{"formula": "CdLi2Te2", "sg": "P21/m", "case": "under 1.5 GPa", "xc": "r²SCAN+rVV10", "me* [m_e]": 0.33}
{"formula": "Bi2S3", "sg": "P31c", "case": "+0.8% isotropic strain within the (0001) plane", "xc": "r2SCAN", "me* [m_e]": 0.26, "experiment": "Bi2S3 (Pnma): electron mass = 0.76 m_e (polycrystal, 3.4e+19 carriers per cm³, 295 K)"}
{"formula": "ZrS3", "sg": "P21/m", "case": "shear strain of +2.25% between the [001] and [010] directions", "xc": "r²SCAN+D3(BJ)", "me* [m_e]": 0.80}
{"formula": "ordered Hf0.5Zr0.5Se0.5S2.5", "sg": "Pm", "xc": "rev-vdW-DF2", "me* [m_e]": 0.37}
{"formula": "C3H5NS2", "sg": "P-1", "case": "under 1.5 GPa", "xc": "HSE06+D3", "me* [m_e]": 2.69}
{"formula": "ordered Mg0.8Zn0.2Se0.2Te0.8", "sg": "Cm", "case": "+2.25% isotropic strain within the (001) plane", "xc": "PBEsol+D4", "me* [m_e]": 0.15}
{"formula": "C27H20OSe2", "sg": "P-1", "xc": "vdW-DF3-opt1", "me* [m_e]": 3.97}
{"formula": "LaSrAsSe", "sg": "C2", "xc": "r2SCAN", "me* [m_e]": 0.35}
{"formula": "C2H6Mg", "sg": "P21/c", "case": "at the lattice parameters of C2H6Zn", "xc": "r²SCAN+D3(BJ)-ATM+SOC", "me* [m_e]": 0.54}
{"formula": "Sc3Ga2InN6", "sg": "Amm2", "case": "+2% isotropic strain within the (001) plane", "xc": "PBEsol", "remark": "doubtful: the gap is so narrow that the bands may be inverted", "me* [m_e]": 0.08}
{"formula": "ULi4K2O6", "sg": "P-3m1", "xc": "r2SCAN", "remark": "doubtful", "me* [m_e]": 6.61}
{"formula": "CdPb4Te5", "sg": "C2/m", "xc": "r2SCAN", "me* [m_e]": 0.15}
{"formula": "SnZr2SSe5", "sg": "P3m1", "xc": "LDA", "remark": "doubtful: the gap is so narrow that the bands may be inverted", "me* [m_e]": 0.41}
{"formula": "F", "sg": "C2/m", "xc": "rVV10", "me* [m_e]": 1.65}
{"formula": "GaCoLuO4", "sg": "Cm", "case": "under 6 GPa", "xc": "r2SCAN", "me* [m_e]": 0.41}
{"formula": "Si2H2Cl4", "sg": "P21/c", "xc": "r²SCAN+rVV10", "remark": "doubtful", "me* [m_e]": 1.83}